DFT results

Formula, Symmetry, Case, Functional, Volume [Å³ per atom], measured
tetragonal Sr₂TiRuO₆, "P4/mmm, #123", ε_biax = +1.5% in the (001) plane, GGA-PBE, 12.5, -
C, Fd-3m, -, LDA, 5.5, "volume 5.67 Å³/atom (303 K, diffraction)"
cubic Mo (molybdenum), "Fm3̄m, #225", -, EAM (force field), 17.5, Mo (Im-3m): volume 15.57 Å³/atom (diffraction)
trigonal PdNiIn₃, "P3m1, #156", -, GGA-PBE, 19.7, -
GaAl3N4, P-43m, at 12 GPa, GGA-PBEsol, 10.1, -
cubic MnAu, "Pm3̄m, #221", "ε_[001] = +1%, uniaxial", PET-OMat-S (machine-learned potential), 16.6, -
rhombohedral Zn₂STe, "R3m, #160", -, Stillinger-Weber (force field), 24.3, -
tetragonal YSc₂InN₄, "I4̄m2, #119", ε_biax = -1.2% in the (110) plane, PET-OMat-S (machine-learned potential), 12.5, -